compound	symmetry	case	experiment	method	result
sodium strontium niobium oxide NaSr3NbO6	R-3c, #167	(01-12) slab	-	DFT (r2SCAN)	E_surf 1.09 J/m²
K6HgCl8	Fm-3m	(100) surface	-	r2SCAN+rVV10	electron affinity Eea calculated with a semilocal XC functional 3.03 eV; ionization potential (semilocal DFT) 6.31 eV
intermetallic Fe2Al	P-3m1, #164	-	-	DFT (r2SCAN)	atomic volume 12.3 A^3/atom
Zr2NbC2	C2/m	-	-	DFT (r2SCAN)	enthalpy of formation -0.75 eV/atom
intermetallic BaIn2	Imma, #74	(011) slab	-	DFT (r2SCAN)	r2SCAN molecular adsorption energy of N2 -0.20 eV
intermetallic Li13Mg3	Amm2, #38	-	-	r2SCAN+rVV10	crystal elongation from the Wulff construction 1.02; particle flatness (Wulff model) 1.004; average surface energy γ_avg of the Wulff particle 0.62 J/m²; nanoparticle formation energy (size 5 nm) 0.086 eV/atom; sphericity of the Wulff shape 0.96
Ge2V2O7	C2/c	-	-	r2SCAN+U	K0 100 GPa
silver gold tin telluride AgAuSnTe3	P2_1/m, #11	-	-	r2SCAN+rVV10	calculated density 8.39 g/cc; energy relative to competing phases 69 meV/atom; cohesive energy (E_coh) 3.09 eV/atom; density of states at the Fermi level 0.42 per eV per atom
intermetallic FeCo4Ga	P3m1, #156	(11-20) slab	-	DFT (r2SCAN)	E_vac − EF 4.87 eV
silver bismuth chloride Ag3BiCl6	R-3, #148	-	-	DFT (r2SCAN)	absolute CBM offset between spin channels 0.00 eV; splitting between the lowest and next conduction bands at the conduction band minimum 1.17 eV; minimum energy spacing between the highest and second-highest valence bands near the band edge 0.36 eV; minimum eigenvalue of the hole effective-mass tensor 1.11 mₑ; highest hole effective mass in any crystal direction 1.27 mₑ; energy separation between the VBM and the opposite-spin valence band edge 0.00 eV
Cu2MgSiTeSe3	Pmn2_1, #31	-	-	r2SCAN+rVV10	G-modulus 23 GPa; Young's modulus 62 GPa
CsHgHF6	Cm	-	-	hybrid DFT (HSE06)	calculated Eg 2.01 eV
ZrPtSi	Pnma	-	-	DFT (r2SCAN)	crystal elongation from the Wulff construction 1.03; particle flatness (Wulff model) 1.04; surface area fraction of the dominant form on the equilibrium crystal shape 30 %; average surface energy γ_avg of the Wulff particle 2.031 J/m²; nanoparticle formation energy (size 5 nm) -0.972 eV/atom; sphericity of the Wulff shape 0.94
N-phase NaNbO3	-	-	NaNbO3 (Pbcm): bulk modulus = 157.5 GPa (298 K)	DFT (r2SCAN)	K0 119 GPa
potassium zinc telluride K2ZnTe2	Ibam, #72	-	band gap = 3.0 eV (powder, optical)	QSGW with the vertex	Eg (QSGW with vertex corrections) 3.86 eV; minimum direct band gap from QSGW with vertex corrections 3.96 eV
CdAlAsSe	R3m, #160	neutral Se vacancy (V_Se), μ_Se at the Se-rich limit	-	r2SCAN+rVV10	E_form 2.65 eV